Computed values

ytterbium niobate (I41/amd, tetragonal) by HSE => a 7.113 Å, lattice constant c 6.587 Å, theoretical density 6.575 g cm⁻³, mean NN distance 1.895 Å, average bond length from Nb to its 4 closest atoms 1.830 Å
Li4SnPbS4Se2 (Cm) by PBEsol+D3 => effective mass of electrons 0.71 m_0
V5P3 (P63/mcm, hexagonal), neutral C interstitial, supercell of 32 atoms by HSE => near-Fermi-level density of states (DOS, window half-width ≈ 0.4 eV) 0.579 states/eV per atom
ordered In0.875Ga0.125As0.625Sb0.375 (Pm, monoclinic), Ge-on-As substitution (site 4 of 5), 1 of 10 replaced by HSE => computed electronic gap between occupied and empty levels 0.000 eV
Sr2PtSn6 (P-3m1, trigonal), (10-10)-oriented surface, d_slab = 11.6 Å by r²SCAN => mean NN distance 2.892 Å, slab thickness between the outermost nuclei 9.775 Å, shortest interatomic distance d_min 2.668 Å
La4Al2O (I4/mmm, tetragonal) by vdW-DF-cx => computed band gap E_g 0.0 eV
P2WO8 (C2/m, monoclinic), Si-on-P substitution (site 2 of 2), 1 of 8 replaced by GW (G0W0@r2SCAN) (remark: doubtful) => computed maximum gap around the Fermi energy 3.137 eV
Cu2SnP2 (P-3m1, trigonal), (11-20)-oriented surface, d_slab = 3.8 Å by optPBE-vdW => workfunction 4.5 eV
FrY2F7 (Cmmm, orthorhombic), S-on-F substitution (site 2 of 3), 1 of 21 replaced by r²SCAN => substitution energy 5.7 eV
V3W6Cr2 (C2/m) by HSE => computed band gap E_g 0.0 eV
Y3Al2 (P4/mbm, tetragonal), neutral Y vacancy (4-fold site), supercell of 30 atoms, under aluminum-rich conditions by GGA-PBEsol => formation energy E_f 1.6 eV
Pb6S5Te (C2/m) by OFR2 (remark: doubtful) => directionally averaged hole effective mass (harmonic mean) 0.149 m_0
SnGe2As4 (P-42m, tetragonal), In-on-Ge substitution, 1 of 8 replaced by r²SCAN (remark: doubtful) => substitution energy -0.1 eV
TiV3C2P2 (P3m1, trigonal), (11-20)-oriented surface, d_slab = 7.6 Å by r²SCAN => workfunction 4.4 eV
NbCo2B2 (Cmc21), (010) surface, 9.5 Å film by r²SCAN => mean NN distance 2.020 Å, slab thickness between the outermost nuclei 7.904 Å, shortest interatomic distance d_min 1.768 Å
strontium stannate (R-3c, rhombohedral) by r²SCAN => atomic volume 13 Å^3/atom [observed: SrSnO3 (Pnma): volume 13.07 Å³/atom (diffraction)]